Simulation summary

Formula; Symmetry; System; Method; Remark; Result; observed
AuPd3Ca; Imma, no. 74; neutral Pd vacancy (next to 2 Au, 1 Ca and 6 Pd), supercell size: 30 atoms, reference: pure elements; MACE-MPA-0 (machine-learned potential); -; defect formation enthalpy ΔHf 0.89 eV; -
ZnCd2MgS4; R3m, no. 160; (11-20) surface plane, thickness t = 8.0 Å; SevenNet-l3i5+D3(BJ) (machine-learned potential); -; specific surface energy 0.61 J m⁻²; -
MoPd7; I4/mmm; -; DFT-HSE06; doubtful: it includes the strain energy of another functional's geometry; heat of formation -0.10 eV per atom; -
Zn8MoTa3; P3m1, no. 156; Ga incorporated on the Zn sublattice (site 1 of 4), 1 out of 24; BEEF-vdW; -; N(E) within ~0.4 eV of EF 0.377 states/eV per atom; -
zinc-blende AlAs; F-43m, no. 216; Br incorporated on the As sublattice, 1 out of 27; M08-SO; -; calculated widest gap in the density of states around EF 2.520 eV; undoped AlAs (F-43m): band gap = 2.16 eV
Al5N2PAs2; Imm2, no. 44; -; OFR2; -; calculated electronic band gap 0.00 eV; -
FeCaSrBaO6; F-43m, no. 216; K incorporated on the Ca sublattice, 1 out of 4; DFT-r2SCAN; -; "lattice parameter a 8.205 Å; average nearest-neighbor distance at the 6-coordinate dopant site 2.441 Å; relative change in mean atomic volume 2.395 %"; -
NiMnSe2; P-3m1, no. 164; (10-10) surface plane, thickness t = 6.3 Å; DFT-HSE06; doubtful; total magnetic moment per atom 0.75 μB/atom; -
In3Se4; C2/m; -; PET-OMat-S (machine-learned potential); -; mean atomic volume 27.3 Å^3/atom; -
Sc3YC2S2; P3m1, no. 156; neutral S vacancy (next to 6 Sc), supercell size: 32 atoms, reference: pure elements; DFT-PBEsol; -; defect formation enthalpy ΔHf 4.11 eV; -
In2Sr2O5; -; (100) slab, around 14 Å in thickness, indices relative to the ordered structure's axes; HISS; -; calculated lowest direct band-gap energy E_dir 3.992 eV; -
TiSn2Te2Se4; C2/m, no. 12; -; DFT-HSE06; -; N(E) within ~0.4 eV of EF 0.358 states/eV per atom; -
Ta2AlScO8; Cmmm, no. 65; -; DFT-HSE06; -; calculated electronic band gap 4.01 eV; -
anatase TiO2; I4_1/amd, no. 141; (101) surface plane, thickness t = 7.0 Å; DFT-HSE06; -; "mean distance to the closest neighbouring atom 1.841 Å; separation of the film's two opposite outermost atomic planes 5.767 Å; closest atom–atom distance 1.771 Å"; -
tetragonal double perovskite AuAgCs2Cl6; -; (100) surface plane, thickness t = 14.4 Å; DFT (LDA); -; electron affinity (EA) 5.22 eV; -
Sn2GeBr6; P-31m; -; vdW-DF2; -; mean atomic volume 36.6 Å^3/atom; -